Calculated properties

1. Ag5Ti2 (R-3m), at 6 GPa: GGA-PBEsol calculated bandgap 0.00 eV
2. Cl6InTl (C2), -3.6% (001) biaxial strain: rev-vdW-DF2 calculated bandgap 2.28 eV
3. HfRh3Zr2 (Immm): r²SCAN density 10.38 g/cm3, average nearest-neighbor distance 2.718 Å, a 3.263 Å, cell length b 4.363 Å, lattice parameter c 15.05 Å, mean bond length between the Hf site and its 8 nearest neighbours 2.712 Å
4. NiZr4N5 (I4/m): PBEsol+SOC net magnetic moment μ 0.14 μ_B/atom
5. C3Mo4Ta2 (C2/m), C2/m-ordered, unlike-pair fraction 44%: r²SCAN D(E) averaged from about 0.2 eV below to about 0.2 eV above EF 0.430 states/eV per atom, E_rel (reference: C2/m ordering, 50% unlike pairs) 17.09 meV per atom
6. AlB4Mn3 (Pmmm), +2% (001) biaxial strain: GGA-PBEsol cell volume per atom 8.5 Å3/atom
7. HgMg4O5 (C2/m): SevenNet-0 (machine-learned potential) (remark: without LO-TO splitting) ω_max(Γ) 545 cm⁻¹
8. C14 TiCr2 (P63/mmc): r²SCAN+rVV10 cell volume per atom 13.2 Å3/atom [lab value: volume = 14.05 Å³/atom (diffraction)]